At the DFT (PBE) level, ordered Zn0.5Cd0.5O (No. 123) shows an a-axis lattice constant of 3.255 Å, a cell parameter along the c axis of 4.586 Å, a ρ of 7.168 g/cm^3, a mean nearest-neighbor separation of 2.293 Å and a smallest interatomic separation of 2.293 Å.
At the DFT (r2SCAN) level, cubic ruthenium ditelluride shows an a-axis lattice constant of 6.440 Å. As measured, RuTe2 (Pa-3) has a = 6.36 Å (C2 (pyrite type)).
According to WC, the (100) surface of La2Si3N4O3 (P-421m) (11.7 Å film) (remark: doubtful: it includes the strain energy of another functional's geometry) has an E_surf of 2.27 J/m2.
According to r2SCAN+D3(BJ), a (11-20)-oriented surface of strontium disilicide (SrSi2) (No. 166) (film thickness 9.7 Å) has a calculated bandgap energy of 0.00 eV. In the lab, bulk SrSi2 (SrSi2 type, P4332) shows a band gap of 0.04 eV (thermal gap from carrier density at 180-300 K, Hall carrier density).
According to DFT (r2SCAN), hexagonal trisodium bismuthide (No. 194) has an a-axis lattice constant of 6.969 Å and a cell parameter along the c axis of 5.601 Å. As measured, it has a = 5.459, c = 9.674 Å (Na3As type).
According to DFT (PBEsol), a neutral Pd vacancy in PdSe2 (Pa-3) (24-atom cell) has a N(E) within ~0.4 eV of E_F of 0.565 states/eV per atom.
According to rev-vdW-DF2, a two-dimensional structure of molybdic anhydride-II (N = 2 layers) has a calculated bandgap energy of 1.69 eV. In experiments on bulk MoO3 (Pnma), the band gap is 2.9 eV (direct).
At the HSE06@PBE level, a two-dimensional structure of ordered In0.5Ga0.5S0.5Se0.5 (No. 156) (1-layer slab) shows an EA of 4.21 eV.
According to PBE+D3(BJ), the (110) surface of orthorhombic tridymite (SiO2) (C2221) (8.8 Å film) has an EA of 4.46 eV. Experimentally, SiO2 (amorphous) has an electron affinity of 0.9 eV (298 K).
According to DFT-LDA, a Mo_Fe center (site 2 of 2) in C14 Laves phase Fe2Ti (No. 194) (12.5% Mo doping) has a spin polarization around the Fermi energy of -7.89 %, a cell spin magnetic moment of 5.772 Bohr magnetons and a highest spin magnetic moment among all atomic sites of 1.012 Bohr magnetons.
At the PET-OMAD-S (machine-learned potential) level, Nb2As3P (Cm) shows a shear modulus (VRH average) of 72.80 GPa, a Young's modulus (Voigt–Reuss–Hill average) of 183.8 GPa, a Poisson's ratio ν_H in the Hill approximation of 0.262, a polycrystalline longitudinal sound velocity of 5.652 km/s, an isotropic aggregate V_S of 3.209 km/s and a Θ_D (elastic) of 410.8 K.
At the rev-vdW-DF2 level, the (010) surface of GeSc2SeTe3 (Imm2) (8.8 Å film) (remark: doubtful: it includes the strain energy of another functional's geometry) shows an E_surf of 0.48 J/m2.
According to DFT-LDA, Cl substituting for O (next to 3 Mg and 3 Zn) in MgZnO2 (C2/m) (1 in 16) has a calculated maximum gap around the Fermi energy of 1.823 eV and a calculated energy of the lowest unoccupied state relative to the highest occupied state of 0.000 eV. In experiments on MgZnO2 (alloy, P63mc), the band gap is 4.5 eV (film).
According to PET-OMAD-S (machine-learned potential), zinc-blende boron antimonide has a ΔE_f of 0.36 eV per atom.
According to r2SCAN+D3(BJ), a Ga_Sn center in SnTaS3Se (No. 6) (substituted fraction x = 1/4) has an energy of substitution of -0.33 eV.
According to HSE06@PBE, a sheet of MoSSe (P-3m1) (2 layers) has an EA of 4.24 eV.